Simulation summary

formula & symmetry & system & theory & remark & result & measured \\
\hline
gallium aluminum arsenide (Ga$_{2}$AlAs$_{3}$) & P3m1, No. 156 & biaxial ε$_{∥}$ = +3.6%, (0001) plane & HSE06 hybrid DFT & without LO-TO splitting & ω$_{max}$(Γ) 372 1/cm & - \\
aluminum antimonide (AlSb) & F$\bar{4}$3m, No. 216 & +2.25% shear, axes [110] and [001] & r2SCAN meta-GGA & - & ΔE vs. the undeformed cell 1.922 meV per atom; shearing stress (τ) 0.929 GPa & - \\
chalcopyrite CuGaS2 & I-42d & - & GW (G0W0 from HSE06) & - & calculated band gap E$_{g}$ 2.12 eV & band gap = 2.5 eV (chalcopyrite, 298 K, direct) \\
Sr-Ru-Ga compound Sr$_{2}$RuGa & R3m, No. 160 & - & DFT (PBEsol) & without LO-TO splitting & ω$_{max}$(Γ) 243 1/cm & - \\
Ca2ScO3 & Immm & - & HSE06 hybrid DFT & - & cell volume per atom 12.6 A^3/atom & - \\
Ca-Ag-Au-Ga compound Ca$_{2}$Ag$_{3}$Au$_{3}$Ga$_{4}$ & Imm2, No. 44 & - & vdW-DF3-opt2 & - & average DOS within approximately ±0.4 eV of the Fermi level 0.352 states/eV per atom; energy relative to the composition-weighted average of CaAg$_{3}$Ga$_{2}$ and CaAu$_{3}$Ga$_{2}$ in their Cmmm forms -20.25 meV per atom & - \\
LaAlSeS & Pm, No. 6 & biaxial ε$_{∥}$ = -1.6%, (001) plane & HSE06 hybrid DFT & - & lowest q = 0 optical phonon frequency ν$_{opt}$ (minus sign if imaginary) 123.0 1/cm & - \\
Cr-Au compound CrAu$_{4}$ & C2/m, No. 12 & biaxial ε$_{∥}$ = +4.5%, (001) plane & r2SCAN meta-GGA & - & average DOS within approximately ±0.4 eV of the Fermi level 0.409 states/eV per atom; highest Γ-point phonon frequency of the simulation cell 185.4 1/cm; highest spin moment of any atom 3.934 μ_B; ΔE vs. the undeformed cell 27.98 meV per atom; mean in-plane stress σ$_{∥}$ (positive = tensile) 4.786 GPa & unstrained CrAu4 (Au4X structure, I4/m): ordered moment = 3.2 μB (for Cr, literature magnetic measurement) \\